Simulation summary

We ran DFT-r2SCAN on γ′-trinickel aluminide (Pm-3m) and found that its local magnetic moment on Ni is 0.36 Bohr magnetons and its local magnetic moment on Al is -0.03 Bohr magnetons. As measured, it has an ordered moment of 0.075 μB (cubic Cu3Au type (L1_2), for Ni, magnetisation). When a silicon-on-boron substitution in tetragonal Ag$_{2}$InBS$_{4}$ (I-4) (in the growth that favours it most) is calculated with r²SCAN with HSE06 band edges (remark: further charges may be stable), the formation energy E$_{f}$ of the defect with charge +1 for a Fermi level at the top of the valence band is -0.61 eV. We ran DFT-r2SCAN on a neutral C vacancy in V6C5 (P3112) (site 3a at 0.44 0.56 1/3, C-rich) and found that its ΔE$_{f}$ is 1.45 eV. When a neutral antimony vacancy in hexagonal Zr$_{6}$FeSb$_{2}$ (P-62m) (Sb-rich) is calculated with DFT-r2SCAN, the ΔE$_{f}$ is 4.50 eV. We ran DFT-HSE06 on cubic Y$_{3}$ScO$_{6}$ (110) (Ia-3) (top layer YO$_{2}$, then Sc$_{2}$O$_{2}$, from the bulk band edges) and found that its E$_{vac}$ − E$_{VBM}$ is 6.40 eV. We ran r²SCAN+rVV10 on the (10-11) surface of rhombohedral Bi (R-3m) (ending in Bi over Bi) and found that its change in distance of the outermost Bi atoms from the slab midplane on relaxation is 0.09 Å. When orthorhombic Ag$_{2}$CdGeS$_{4}$ (100) (Pna2$_{1}$) (top layer AgCdS$_{2}$, then GeS, from the bulk band edges) is calculated with DFT-HSE06, the E$_{vac}$ − E$_{CBM}$ is 4.53 eV. We ran r²SCAN+rVV10 on the (001) surface of orthorhombic CsCaI3 (Pnma) (ending in 2 I over I) and found that its change in distance of the outermost I atoms from the slab midplane on relaxation is 0.05 Å.